Simulation summary

| Compound | Symmetry | Case | Method | Remark | Result | observed |
|---|---|---|---|---|---|---|
| Br<sub>2</sub>GeLa<sub>2</sub> | #164 | - | HSE06+D3(BJ) | - | energy of formation -1.82 eV/atom | - |
| CCl<sub>2</sub>Lu<sub>2</sub> | #166 | at 3 gigapascals | TASK | - | computed band gap 1.64 eV | - |
| BiNaO<sub>6</sub>SrTi | #216 | - | rMS-RPBEl | - | volume 13.4 Å³/atom | - |
| Ba<sub>2</sub>O<sub>6</sub>TaTi | #225 | - | revTPSS | - | density of states within about 0.2 eV of the Fermi level 0.218 states/eV per atom | - |
| Zn3CuS4 | P-43m | +1% uniaxial strain along [111] | HSE | - | density of states within about 0.2 eV of the Fermi level 0.452 states/eV per atom | - |
| Na6SnS4 | P63mc | - | r²SCAN | doubtful | hole mass (harmonic mean over directions) 1.525 m_e | - |
| C<sub>4</sub>H<sub>20</sub>B<sub>4</sub>I<sub>2</sub>N<sub>2</sub>O<sub>6</sub> | #2 | at 3 gigapascals | HSE06+D3(BJ) | - | computed band gap 4.27 eV | - |
| AlGe<sub>2</sub>O<sub>6</sub>Ta | #148 | R-3 ordering, 100% unlike pairs | vdW-DF2 | doubtful: it includes the strain energy of another functional's geometry | energy of formation -2.39 eV/atom | - |
| Bi2Te3 | P-3m1 | -1% biaxial strain in the (0001) plane | HSE06+D3 | - | computed band gap 1.14 eV | unstrained Bi2Te3 (trigonal, R-3m): band gap = 0.13 eV |
| Mo6Ni7 | R-3m | +3% uniaxial strain along [1-100] | r²SCAN | - | volume 12.8 Å³/atom | - |
| AgK<sub>5</sub>O<sub>2</sub>Pd | #123 | +2% [001] uniaxial strain | MACE-MPA-0 (machine-learned potential) | - | volume 30.8 Å³/atom | - |
| Pb3CdSe4 | Amm2 | - | r2SCAN+rVV10 | - | density 7.929 g/cm³; mean distance to the nearest neighbour 2.806 Å; lattice constant a 8.689 Å; lattice constant b 4.159 Å; lattice constant c 12.17 Å; mean distance from the Se site to its 5 nearest neighbours 2.974 Å | - |
| K2InH5 | P4/mmm | - | HSE | - | elastic constant C33 58.70 GPa; elastic constant C44 7.76 GPa; Poisson's ratio (Hill average) 0.266; longitudinal speed of sound in a polycrystal 3.626 km/s; transverse speed of sound in a polycrystal 2.046 km/s; elastic Debye temperature 258.2 K | - |
| RhSc<sub>5</sub>Zn<sub>4</sub> | #123 | - | HSE | doubtful: it includes the strain energy of another functional's geometry | energy of formation -0.57 eV/atom | - |
| Pd<sub>7</sub>Ta<sub>6</sub> | #166 | - | PET-OMat-S (machine-learned potential) | - | bulk modulus 198 GPa | - |
| YBa2Ag3O6 | P4/mmm | - | MACE-MPA-0 (machine-learned potential) | - | lowest optical phonon at the zone centre (negative if imaginary) -59.62 cm⁻¹ | - |
| CdPb<sub>6</sub>S<sub>7</sub> | #139 | biaxial ε<sub>∥</sub> = -0.5%, (001) plane | r²SCAN | - | strain normal to the (001) plane 0.138 % | - |
| CoPdTi<sub>6</sub> | #139 | - | SevenNet-l3i5 (machine-learned potential) | doubtful: it relaxed to a cell whose proportions differ from the given one's by over 8% | bulk modulus 133 GPa | - |
| K2NiF4-type Ca<sub>2</sub>GeO<sub>4</sub> | #139 | biaxial ε<sub>∥</sub> = -0.75%, (100) plane | HSE | - | computed smallest direct gap 5.763 eV; median energy of the optical transitions 11.78 eV; energy relative to the unstrained cell 1.536 meV/atom; mean in-plane stress, positive in tension -2.563 GPa | - |
| SrCuO2 | Cmcm | +2% uniaxial strain along [010] | DFT-LDA | - | computed band gap 0.00 eV | SrCuO2 (Cmcm): optical gap = 1.42 eV (roughly, for light polarised along the Cu–O chains, at 300 K, by optical absorption and photoreflectance, on a single crystal) |
| Be<sub>3</sub>Se<sub>3</sub>Te<sub>4</sub>Zn<sub>4</sub> | #160 | - | GGA-PBEsol | - | computed smallest direct gap 0.861 eV | - |
| FeNb<sub>2</sub>O<sub>9</sub>Pb<sub>3</sub> | #164 | in the unit cell of Ba<sub>3</sub>FeNb<sub>2</sub>O<sub>9</sub> | GGA-PBEsol | - | net moment 0.27 μB/atom | - |
| P<sub>2</sub>ScZr | #166 | - | GGA-PBEsol | - | volume 18.0 Å³/atom | - |
| O<sub>6</sub>Sr<sub>2</sub>TiW | #12 | -1.6% [100] uniaxial strain | HSE | - | volume 12.1 Å³/atom | - |